potassium silver fluoride (KAgF2) [P63/mmc], biaxial ε_∥ = +1.5%, (11-20) plane by HSE06 => computed smallest valence-to-conduction band gap at the same k-point 4.019 eV
rutile tin(IV) oxide [P42/mnm], biaxial ε_∥ = +1.5%, (100) plane by HISS => computed smallest valence-to-conduction band gap at the same k-point 4.195 eV, total energy per atom referenced to zero strain 5.428 meV atom⁻¹, mean in-plane stress σ_∥ (positive = tensile) 4.910 GPa; vs measured: unstrained SnO2 (rutile, P42/mnm): band gap = 3.5 eV
S4SiSn [I-4], fixed GeSiS4 cell by HSE06 => computed smallest valence-to-conduction band gap at the same k-point 3.330 eV
aluminium arsenide (AlAs), +1.5% biaxial strain parallel to (110), zero out-of-plane strain by r2SCAN => computed smallest valence-to-conduction band gap at the same k-point 2.297 eV; vs measured: unstrained AlAs (zincblende, F-43m): smallest direct gap = 2.95 eV (300 K)
Ag2Br3Cl2Cs3 [I4/mmm], ε_[110] = -1%, uniaxial by rev-vdW-DF2 => computed smallest valence-to-conduction band gap at the same k-point 2.427 eV
rhombohedral CuO2Sc, ε_[1-100] = -0.8%, uniaxial by rVV10 => computed smallest valence-to-conduction band gap at the same k-point 2.248 eV; vs measured: unstrained CuO2Sc (3-layer polytype, R-3m): optical gap = 3.88 eV (powder, UV-vis absorption spectra)
Ta2O5 [Cmmm] by HSE06 => computed smallest valence-to-conduction band gap at the same k-point 4.205 eV; vs measured: Ta2O5 (Amm2): band gap = 4.0 eV (powder, diffuse reflectance)
CdPb4STe4 [R-3m], external pressure of 6 GPa by r2SCAN => computed smallest valence-to-conduction band gap at the same k-point 0.806 eV
barium gold arsenide (Ba2AuAs) [Fm-3m] by vdW-DF => computed smallest valence-to-conduction band gap at the same k-point 0.902 eV
coesite (silicon(IV) oxide), biaxial ε_∥ = -1%, (010) plane by rev-vdW-DF2 => computed smallest valence-to-conduction band gap at the same k-point 6.069 eV; vs measured: unstrained SiO2 (P42/mnm): optical gap = 8.75 eV (single crystal, 290 K, optical absorption threshold)
AlBN2 [Pc] by rev-vdW-DF2 => computed smallest valence-to-conduction band gap at the same k-point 3.188 eV
Ag2B2TeS2Se [C2], +3.6% biaxial strain in the (001) plane, other dimensions held by HSE06 => computed smallest valence-to-conduction band gap at the same k-point 2.331 eV
SrCaAsCl [R3m] by PBEsol => computed smallest valence-to-conduction band gap at the same k-point 1.356 eV
barium silver tin sulfide (BaAg2SnS4) [I222], ε_[010] = -2.4%, uniaxial by HSE06 => computed smallest valence-to-conduction band gap at the same k-point 2.115 eV, total energy per atom referenced to zero strain 1.055 meV atom⁻¹, uniaxial stress (tension positive) -0.557 GPa
gold iridium sulfide (AuIrS2) [R-3m] by HSE06 => computed smallest valence-to-conduction band gap at the same k-point 2.591 eV
LaLuSe3 [Pnma] by DD-RSH-CAM => computed smallest valence-to-conduction band gap at the same k-point 3.296 eV
GaAl3N4 [C2/m], at 12 GPa by DD-RSH-CAM => computed smallest valence-to-conduction band gap at the same k-point 6.037 eV; vs measured: Al0.75Ga0.25N (alloy, wurtzite, P63mc): band gap = 5.25 eV (film, 300 K, deep-UV photoluminescence)
B2PSb [R3m] by CAM-B3LYP => computed smallest valence-to-conduction band gap at the same k-point 4.964 eV
MgSiO3 [Ibam], +3.38% shear strain between [001] and [010] by optB88-vdW => computed smallest valence-to-conduction band gap at the same k-point 4.659 eV; vs measured: unstrained MgSiO3 (enstatite, Pbca): band gap = 8.8 eV (300 K, normal-incidence specular reflectance)
strontium calcium arsenide (SrCa2As2) [P-3m1], biaxial ε_∥ = +2.4%, (0001) plane by r²SCAN+D3(BJ)-ATM => computed smallest valence-to-conduction band gap at the same k-point 2.076 eV
Ag2ZnSnS4 [I-42m], +1% biaxial strain in the (110) plane by r2SCAN => computed smallest valence-to-conduction band gap at the same k-point 0.642 eV
sodium rubidium potassium arsenide (NaRbKAs) [F-43m] by r2SCAN => computed smallest valence-to-conduction band gap at the same k-point 0.551 eV
N [C2/c] by HSE06+D3(BJ) => computed smallest valence-to-conduction band gap at the same k-point 9.697 eV; vs measured: N2 (Pa-3): optical gap = 8.5 eV (film, 6 K, VUV absorption)
As2Ga3InP2 [P3m1] by optB88-vdW (remark: doubtful: the gap is so narrow that the bands may be crossed or inverted) => computed smallest valence-to-conduction band gap at the same k-point 0.105 eV
wurtzite-stannite CdCu2Se4Si by DD-PBE0 => computed smallest valence-to-conduction band gap at the same k-point 1.310 eV
AsMg2Na2P [P4mm] by HSE06 => computed smallest valence-to-conduction band gap at the same k-point 2.104 eV
HgI2 [Cmc21] by HSE06+D3 => computed smallest valence-to-conduction band gap at the same k-point 3.357 eV; vs measured: HgI2 (tetragonal, P42/nmc): band gap = 2.13 eV (300 K, direct)
BiCa4OP [I4mm] by HSE06 => computed smallest valence-to-conduction band gap at the same k-point 1.965 eV
TiSiC2 [R3m], +1% biaxial strain in the (0001) plane by LDA => computed smallest valence-to-conduction band gap at the same k-point 1.092 eV
MgS3SeZn3 [Amm2] by HSE06 => computed smallest valence-to-conduction band gap at the same k-point 3.092 eV
BrCl2HRb4 [P2/m], +1% strain along the [100] axis, no transverse cell relaxation by HSE06 => computed smallest valence-to-conduction band gap at the same k-point 4.648 eV, total energy per atom referenced to zero strain 0.250 meV atom⁻¹, uniaxial stress (tension positive) 0.216 GPa
K2HgSnSe4 [I-42m] by LC-ωPBE => computed smallest valence-to-conduction band gap at the same k-point 7.017 eV